hexagonal Al2Be3Si6O18 [No. 192]
functional: BEEF-vdW
isotropic shear modulus: 73.0 GPa
E_iso: 191 GPa
isotropic Poisson ratio ν: 0.311
elastic stiffness coefficient c11: 286 GPa
elastic stiffness coefficient c12: 120 GPa
elastic stiffness coefficient c13: 112 GPa
experimental value: shear modulus 79.15 GPa (beryl, single crystal, 298 K, sample of density 2.698 g/cm3, Hill average from single-crystal elastic constants, ultrasonic pulse), Poisson's ratio 0.309 (beryl, single crystal, 298 K, sample of density 2.698 g/cm3, Hill average from single-crystal elastic constants, ultrasonic pulse), C11 278.1 GPa (beryl, single crystal, 298 K), C12 128.9 GPa (hexagonal, single crystal, 298 K), C13 114.5 GPa (beryl, single crystal, 298 K)

rock-salt CsF
functional: vdW-DF3-opt2
elastic stiffness coefficient c33: 55.0 GPa
elastic stiffness coefficient c44: 6.9 GPa
elastic stiffness coefficient c66: 6.9 GPa
experimental value: C44 8 GPa (rocksalt, 298 K, room-temperature data)

skutterudite Ru4LaSb12
functional: r²SCANh
isotropic shear modulus: 59.7 GPa
E_iso: 152 GPa
isotropic Poisson ratio ν: 0.269
elastic stiffness coefficient c11: 221 GPa
elastic stiffness coefficient c12: 53.5 GPa
elastic stiffness coefficient c13: 53.5 GPa
experimental value: C11 167.6 GPa (single crystal, 77 K, ultrasound)

Fe3Al2Si3O12 [Ia-3d]
functional: HSE06
isotropic shear modulus: 90.0 GPa
E_iso: 230 GPa
isotropic Poisson ratio ν: 0.280
elastic stiffness coefficient c11: 303 GPa
elastic stiffness coefficient c12: 111 GPa
elastic stiffness coefficient c13: 111 GPa
experimental value: shear modulus 95.2 GPa (almandine, 298 K, average over crystal directions), Young's modulus 241.8 GPa (almandine), Poisson's ratio 0.27 (almandine), C11 304.8 GPa (almandine garnet, single crystal, 293 K, natural garnet), C12 112.3 GPa (almandine garnet, single crystal, 293 K, natural garnet)

Mg2Pb [Fm-3m]
functional: r2SCAN
compressional wave velocity vp: 4.03 km/s
shear sound velocity: 2.49 km/s
Debye temperature θD: 274 K
experimental value: Debye temperature 244 K (300 K)

ZrSiO4 [I41/amd]
functional: vdW-DF2
elastic stiffness coefficient c33: 413 GPa
elastic stiffness coefficient c44: 98.2 GPa
elastic stiffness coefficient c66: 46.6 GPa
experimental value: C33 489.3 GPa (zircon, single crystal, 298 K, nonmetamict), C44 113.1 GPa (single crystal, 295 K, adiabatic), C66 48.3 GPa (zircon, single crystal, 298 K, nonmetamict)

orthorhombic ZnSO4·7H2O [No. 19]
functional: PBE+D3
E_form: -1.16 eV per atom
experimental value: formation enthalpy -735.6 kcal/mol for ZnSO4(H2O)7 (goslarite, 298 K)

antiferroelectric orthorhombic HfPbO3
functional: r2SCAN
isotropic shear modulus: 78.9 GPa
E_iso: 198 GPa
isotropic Poisson ratio ν: 0.255
elastic stiffness coefficient c11: 201 GPa
elastic stiffness coefficient c12: 87.5 GPa
elastic stiffness coefficient c13: 64.2 GPa